Computed values

| crystal | symmetry | theory | result | measured |
|---|---|---|---|---|
| 2H-barium manganite | #194 | r²SCAN+U | largest spin moment within a sphere 2.54 μB; best other order less best altermagnet -1.3 meV per magnetic atom | ordered moment 1.31 μB (for Mn, 1.7 K, neutron powder diffraction) |
| CuFeV2O7 | C2 | r²SCAN+U | largest spin moment within a sphere 3.94 μB | - |